monoclinic ordered W0.6Mo0.4O3 (#9) by r²SCAN+rVV10 → theoretical band gap 2.66 eV
rhombohedral Mg2GaSbO6 (#146) by HSE → theoretical band gap 4.52 eV
trirutile magnesium tantalate by PBE0 → theoretical band gap 5.22 eV [measured: band gap 4.28 eV (absorption edge in optical transmission)]
triclinic GdBi30CrSe40S8 (#1) by HSE → theoretical band gap 0.71 eV
Ta4Os (I4/m) by r²SCAN → theoretical band gap 0.00 eV
(CO2)(BCl3) (P63/mmc) by r²SCAN+rVV10 → theoretical band gap 5.06 eV
orthorhombic Cu3ScTe3 (#44) by HSE → theoretical band gap 1.47 eV
MgZn3O4 (R3m) by an optimally tuned hybrid with spin-orbit coupling → theoretical band gap 3.98 eV [measured: MgZn3O4 (alloy, P63mc): band gap 3.83 eV (film, optical absorption)]
trigonal Hf2CI2 (#164) by HSE → theoretical band gap 0.00 eV
monoclinic CsAsS3 (#4) by r²SCAN+rVV10 → theoretical band gap 2.23 eV
rhombohedral CsHf2Zr2N5 (#166), no spin by r²SCAN+rVV10 → theoretical band gap 0.00 eV
LiBeAl3Si33C36 (Cm) by DD-r²SCANH → theoretical band gap 3.33 eV